Calculated properties

When Al₄PAs₂Sb (P4̄2m) is calculated with r²SCAN (remark: without LO-TO splitting), the highest phonon wavenumber at q = 0 (without LO–TO splitting) is 401 cm⁻¹. We ran PBEsol on ZnHgIn₂F₁₀ (P1̄) (remark: without LO-TO splitting) and found that its highest phonon wavenumber at q = 0 (without LO–TO splitting) is 547 cm⁻¹. We ran MACE-MPA-0 (machine-learned potential) on Co₂PtAl₃ (P4/mmm) (remark: doubtful: it relaxed to a cell whose proportions differ from the given one's by over 8%; without LO-TO splitting) and found that its highest phonon wavenumber at q = 0 (without LO–TO splitting) is 348 cm⁻¹. We ran PBEsol on Li2GeI4 (C2/m) (remark: without LO-TO splitting) and found that its highest phonon wavenumber at q = 0 (without LO–TO splitting) is 271 cm⁻¹. We ran r²SCAN on Ca₄In (I4/m) (remark: without LO-TO splitting) and found that its highest phonon wavenumber at q = 0 (without LO–TO splitting) is 165 cm⁻¹. When Ba₂TlTaO₆ (Fm3̄m) (+1.6% uniaxial strain along [001]) is calculated with PET-OMat-S (machine-learned potential) (remark: without LO-TO splitting), the highest phonon wavenumber at q = 0 (without LO–TO splitting) is 762 cm⁻¹. We ran HSE06 on MoPd₃ (I4/mmm) (remark: without LO-TO splitting) and found that its highest phonon wavenumber at q = 0 (without LO–TO splitting) is 230 cm⁻¹. When InTe (Fm-3m) (-3% uniaxial strain along [111]) is calculated with PBEsol (remark: without LO-TO splitting), the highest phonon wavenumber at q = 0 (without LO–TO splitting) is 93 cm⁻¹. We ran PBEsol on Ga₃B₂P₃Sb₂ (R3m) (+1% biaxial strain in the (0001) plane) (remark: without LO-TO splitting) and found that its highest phonon wavenumber at q = 0 (without LO–TO splitting) is 677 cm⁻¹. When Sn₄S₅ (I4/m) (-1.2% biaxial strain in the (110) plane) is calculated with PBEsol (remark: without LO-TO splitting), the highest phonon wavenumber at q = 0 (without LO–TO splitting) is 204 cm⁻¹. We ran HSE06 on BeCd₄Se₃Te₂ (Imm2) (remark: without LO-TO splitting) and found that its highest phonon wavenumber at q = 0 (without LO–TO splitting) is 444 cm⁻¹. We ran rVV10 on Y₂H₂ClI₃ (P3m1) (remark: without LO-TO splitting) and found that its highest phonon wavenumber at q = 0 (without LO–TO splitting) is 970 cm⁻¹. We ran PBEsol on cubic mercury telluride (F4̄3m) (-0.5% uniaxial strain along [110]) (remark: without LO-TO splitting) and found that its highest phonon wavenumber at q = 0 (without LO–TO splitting) is 110 cm⁻¹. Experiment gives HgTe (zinc blende, F-43m) a highest zone-centre phonon of 116 cm⁻¹ (film, 1.5 K, resonant Raman scattering). When Zr2VN3 (Immm) is calculated with MACE-MPA-0 (machine-learned potential) (remark: without LO-TO splitting), the highest phonon wavenumber at q = 0 (without LO–TO splitting) is 526 cm⁻¹. We ran PBEsol on Pb₃SeTe₂ (Immm) (remark: without LO-TO splitting) and found that its highest phonon wavenumber at q = 0 (without LO–TO splitting) is 118 cm⁻¹. When VIr₃ (Pm3̄m) (at 9 GPa) is calculated with rVV10 (remark: without LO-TO splitting), the highest phonon wavenumber at q = 0 (without LO–TO splitting) is 187 cm⁻¹. When GaAl2BAs4 (Pmm2) is calculated with BEEF-vdW (remark: without LO-TO splitting), the highest phonon wavenumber at q = 0 (without LO–TO splitting) is 562 cm⁻¹. When Cd₂Mn₃SSe₄ (R3m) (on the lattice of Cd2Zn3SSe4) is calculated with r²SCAN (remark: without LO-TO splitting), the highest phonon wavenumber at q = 0 (without LO–TO splitting) is 339 cm⁻¹. When ZrRhPtAu (Pmmm) is calculated with LDA (remark: without LO-TO splitting), the highest phonon wavenumber at q = 0 (without LO–TO splitting) is 210 cm⁻¹. We ran PBEsol on HfPb₂ (P4/nmm) (remark: without LO-TO splitting) and found that its highest phonon wavenumber at q = 0 (without LO–TO splitting) is 135 cm⁻¹. We ran r²SCAN on Zr2RuHg (P4/mmm) (remark: without LO-TO splitting) and found that its highest phonon wavenumber at q = 0 (without LO–TO splitting) is 221 cm⁻¹. We ran optB88-vdW on Li₃Zn (I4/mmm) (remark: without LO-TO splitting) and found that its highest phonon wavenumber at q = 0 (without LO–TO splitting) is 429 cm⁻¹. When YRuIr (Imma) (-1.5% biaxial strain in the (001) plane) is calculated with PET-OMAD-S (machine-learned potential) (remark: without LO-TO splitting), the highest phonon wavenumber at q = 0 (without LO–TO splitting) is 252 cm⁻¹. We ran MACE-MPA-0 (machine-learned potential) on Nb₃Al₂ (P4/mbm) (remark: without LO-TO splitting) and found that its highest phonon wavenumber at q = 0 (without LO–TO splitting) is 424 cm⁻¹.